Crystal; Space group; System; Method; Remark; Result; observed
orthorhombic In5AlP3Sb3; Amm2, No. 38; uniaxially strained by +2.4% along [010], zero transverse strain; r²SCAN; -; "average distance from each atom to its closest neighbor 2.718 angstrom; smallest first-neighbour distance of phosphorus 2.567 angstrom; longest P bond length in the first coordination shell 2.986 angstrom"; -
tetragonal LuMn2Sn2; I4/mmm, No. 139; -; HSE; not the ground state; "DOS within ~0.2 eV of EF 0.519 states/eV per atom; maximum atom-resolved spin moment 4.392 μ_B"; -
orthorhombic AlSeCl; Pmmn, No. 59; under 1.5 GPa pressure; HSE06+D3; doubtful: two programs disagree under rev-vdW-DF2; calculated energy band gap 2.02 eV; -
tetragonal Mo2VSi2; P4/mbm, No. 127; -2.4% biaxial strain parallel to (001); GGA-PBEsol; -; "DOS within ~0.2 eV of EF 0.841 states/eV per atom; E_strain 14.98 meV atom⁻¹; mean in-plane stress (negative in compression) -6.894 GPa"; -
monoclinic ordered Ge2.5Si2.5C; Cm, No. 8; -; r²SCAN; -; calculated energy band gap 0.00 eV; -
tetragonal ZnY2GeN4; I-42m, No. 121; -; N12; -; bulk modulus B 126 GPa; -
perovskite cadmium metatitanate; Pnma, No. 62; +0.8% [001] uniaxial strain; HSE; -; calculated energy band gap 3.68 eV; unstrained CdTiO3 (Pnma): band gap 2.8 eV (powder, diffuse reflectance)
Lu3ZnN; P4/mmm; -; WC; -; mean atomic volume 18.4 Å³/atom; -
orthorhombic MnAu5; Pmmn, No. 59; +1.2% biaxial strain parallel to (100); GGA-PBEsol; -; "longest Mn bond length in the first coordination shell 2.981 angstrom; strain perpendicular to the (100) plane -1.869 %"; -
CrSn2; P6222; +1.5% biaxial strain in the (0001) plane; HSE; -; calculated energy band gap 0.00 eV; -
orthorhombic Nb4Cu3Rh; Pmmm, No. 47; at the lattice parameters of Nb4Ir3Rh; HSE; -; calculated energy band gap 0.00 eV; -
rhombohedral Ta3Ti3Ir2; R32, No. 155; -; PBEsol+DMFT; -; calculated energy band gap 0.00 eV; -
trigonal Ca2SbI; P3m1, No. 156; -; GGA-PBEsol; -; εs 9.8; -
Sr2CoZnO2S2; P3m1; -; PBE0; -; mean atomic volume 19.2 Å³/atom; -
orthorhombic Ti2Fe7; Fmmm, No. 69; -; EAM (force field); -; "Voigt–Reuss–Hill shear modulus 68.37 GPa; Young's modulus E in the Hill approximation 180.5 GPa; polycrystalline Poisson's ratio ν (Hill average) 0.320; polycrystalline P-wave velocity 6.086 km s⁻¹; polycrystalline transverse sound velocity 3.133 km s⁻¹; Debye temperature (elastic) 445.5 K"; -
BiSbSTe2; Imm2; -; HSE; -; DOS within ~0.2 eV of EF 0.505 states/eV per atom; -
Al3Sb2As; Cmcm; +2.4% uniaxial strain along [001]; r²SCAN; -; "DOS within ~0.4 eV of EF 0.321 states/eV per atom; E_strain 3.668 meV atom⁻¹; uniaxial stress σ (positive in tension) 2.165 GPa"; -
monoclinic ordered CaS0.8Se0.2; C2/m, No. 12; -; SevenNet-l3i5 (machine-learned potential); -; enthalpy of formation -2.13 eV atom⁻¹; -
tetragonal LuAsSb; P4/nmm, No. 129; -; HSE; -; mean atomic volume 24.1 Å³/atom; -
tetragonal MoPd5Si4; P4/mmm, No. 123; -; GGA-PBEsol; -; bulk modulus B 196 GPa; -
trigonal Sn6Se5Te; P-3m1, No. 164; -; PET-OMAD-S (machine-learned potential); -; "stiffness matrix element C44 43.34 GPa; polycrystalline Poisson's ratio ν (Hill average) 0.302; polycrystalline P-wave velocity 3.589 km s⁻¹; polycrystalline transverse sound velocity 1.911 km s⁻¹; Debye temperature (elastic) 211.8 K"; -
BeCd3S4; I-42m; -; AM05; -; calculated energy band gap 1.72 eV; -
monoclinic ordered HfSe1.25S0.75; Pm, No. 6; Pm ordered phase, 46% dissimilar pairs; HSE06+D3; -; mean atomic volume 24.9 Å³/atom; -
monoclinic Ta6Te; C2/c, No. 15; -; HSE; -; DOS within ~0.4 eV of EF 0.456 states/eV per atom; -